Calculated properties

Compound, Symmetry, Case, Functional, Remark, Volume [Å³ per atom], measured
ThOs2, Fd-3m, -, r2SCAN, -, 19.0, volume = 19.04 Å³/atom (diffraction)
orthorhombic Co5NiGe3Si3, "Imm2, #44", -, PBEsol, -, 11.3, -
tetragonal WO3, "P4/ncc, #130", -, PET-OMat-S (machine-learned potential), doubtful, 14.3, volume = 13.74 Å³/atom (diffraction)
monoclinic Cu2InAlO4, "C2/m, #12", -, PBEsol, -, 11.7, -
antiperovskite Ca3SnO, Pm-3m, -, r2SCAN, -, 22.4, volume = 22.59 Å³/atom (diffraction)
hexagonal TaWS4, "P-6m2, #187", -2% biaxial strain parallel to (0001), rev-vdW-DF2, -, 18.1, -
monoclinic MnFeNi, "Cm, #8", -, MEAM (force field), -, 11.7, -
orthorhombic NbVSi4, "F222, #22", at 2.5 GPa, MACE-MPA-0 (machine-learned potential), -, 13.5, -
rock-salt HfN, "Fm-3m, #225", -, PBE, -, 11.7, volume = 11.53 Å³/atom (diffraction)
tetragonal PbSn4Se5, "I4/mmm, #139", -, PBE, -, 28.2, -
Ta2VC3, P-3m1, -, PBE, -, 10.5, -
monoclinic Ta2O4S, "C2/m, #12", at 3 GPa, SevenNet-0 (machine-learned potential), -, 20.6, -
rhombohedral RhCu, "R-3m, #166", at 12 GPa, LDA, -, 11.8, -
rhombohedral Si7C3Ge4, "R3m, #160", -, vdW-DF-C09, -, 16.4, -
monoclinic CoPt2NiAl4, "Pm, #6", -, PBEsol, -, 13.1, -
orthorhombic ordered Ga0.5Al0.5As, "Pmn2_1, #31", -, MACE-MPA-0+D3(BJ) (machine-learned potential), -, 22.8, -
trigonal Al2NP, "P3m1, #156", +1.2% biaxial strain parallel to (10-10), SCAN, -, 15.1, -
Ga3AlN4, P3m1, +2.4% biaxial strain in the (10-10) plane, PBEsol, -, 11.5, -
AuCuSn2, P-3m1, +0.8% biaxial strain in the (0001) plane, PBE, -, 21.7, -
TiPt3Si3Ge, Pm, +1% uniaxial strain along [010], PET-MAD-S 1.6 (machine-learned potential), -, 15.6, -
CaSc2Si2O8, P-3c1, -2.4% biaxial strain in the (0001) plane, PET-OMat-S (machine-learned potential), -, 14.5, -
Cd3SSe2, Immm, -, LDA, -, 21.1, -
rhombohedral Ag2BiSbO6, "R3, #146", -, LDA, -, 13.4, -
monoclinic In7BP6As2, "Pm, #6", -, MACE-MPA-0+D3(BJ) (machine-learned potential), -, 24.5, -